DFT results

crystal, space group, method, result, observed
CuTi2O5, C2/c, r2SCAN and HSE06, optical dielectric constant 5.34; ionic dielectric constant ε_ion 20.8; index of refraction 2.31; birefringence Δn 0.093; below-gap reflectance 0.157; electronic polarizability α_e 11.9 Å³ per formula unit, -
monoclinic EuTiO3Cl, #12, r2SCAN and HSE06, optical dielectric constant 4.14; ionic dielectric constant ε_ion 18.9; index of refraction 2.04; birefringence Δn 0.105; below-gap reflectance 0.116; electronic polarizability α_e 11.3 Å³ per formula unit, -
monoclinic NaFeZr2F11, #12, HSE06, optical dielectric constant 2.14; index of refraction 1.46; birefringence Δn 0.017; below-gap reflectance 0.035; electronic polarizability α_e 14.3 Å³ per formula unit, -
monoclinic BaCoTeO5, #15, HSE06, optical dielectric constant 3.68; index of refraction 1.92; birefringence Δn 0.072; below-gap reflectance 0.099; electronic polarizability α_e 13.0 Å³ per formula unit, -
orthorhombic CaGd2O4, #62, r2SCAN and HSE06, optical dielectric constant 3.94; ionic dielectric constant ε_ion 21.7; index of refraction 1.99; birefringence Δn 0.045; below-gap reflectance 0.109; electronic polarizability α_e 11.7 Å³ per formula unit, -
rhombohedral AgCSO3F3, #148, HSE06, optical dielectric constant 2.34; index of refraction 1.53; birefringence Δn 0.043; below-gap reflectance 0.044; electronic polarizability α_e 9.17 Å³ per formula unit, -
monoclinic SrMn2F6, #12, r2SCAN+U and HSE06, optical dielectric constant 2.06; ionic dielectric constant ε_ion 5.61; index of refraction 1.44; birefringence Δn 0.018; below-gap reflectance 0.032; electronic polarizability α_e 8.90 Å³ per formula unit, -
beta-LiGaO2, -, HSE06, optical dielectric constant 2.98; index of refraction 1.73; birefringence Δn 0.027; below-gap reflectance 0.071; electronic polarizability α_e 4.08 Å³ per formula unit, "electronic permittivity = 2.931 (along b, ellipsometry), refractive index = 1.7589 (single crystal, at 620 nm, middle principal value)"